When Ca2BiTaO6 (P4/mmm) is calculated with DFT-PBE, the volume per atom is 15.3 Å³/atom.

When La2LuAl3O9 (P-3m1) is calculated with MACE-MPA-0 (machine-learned potential), the volume per atom is 10.7 Å³/atom.

We ran r2SCAN+rVV10 on antiperovskite Ca3OSn (Pm-3m) (uniaxially strained by +2.25% along [001]) and found that its volume per atom is 22.6 Å³/atom. In experiments on unstrained Ca3OSn (Pm-3m), the volume is 22.59 Å³/atom (diffraction).

We ran DFT-PBEsol on Gd2AuSn4 (P-4m2) (+2.4% uniaxial strain along [100]) and found that its volume per atom is 25.6 Å³/atom.

We ran GFN1-xTB (tight binding) on WMo3S4Se4 (Pm) (+1% biaxial strain in the (001) plane) (remark: doubtful: it relaxed to a cell whose proportions differ from the given one's by over 8%) and found that its volume per atom is 18.9 Å³/atom.

We ran PET-MAD-S 1.6 (machine-learned potential) on AsIn6P5 (Cm) and found that its volume per atom is 26.1 Å³/atom.

We ran DFT-PBE on AlIn2N6Y3 (P4mm) and found that its volume per atom is 13.4 Å³/atom.

When BaO6SrTi2 (R3m) ((0001) biaxial strain, ε = -0.75%) is calculated with DFT-PBEsol, the volume per atom is 12.2 Å³/atom.

When CHfN2Ti2 (I4/mmm) is calculated with r2SCAN+D3(BJ), the volume per atom is 10.4 Å³/atom.

When rhombohedral graphite (C) (R-3m) ((0001) biaxial strain, ε = +1.5%) is calculated with vdW-DF-cx, the volume per atom is 8.9 Å³/atom. In the lab, unstrained C (R-3m) shows a volume of 8.74 Å³/atom (diffraction).

We ran DFT-PBEsol on Ge2SiSn (P3m1) (P3m1 ordering, 33% unlike pairs) and found that its volume per atom is 24.9 Å³/atom.

We ran MACE-MPA-0 (machine-learned potential) on Rb2MoCl6 (Fm-3m) and found that its volume per atom is 30.9 Å³/atom.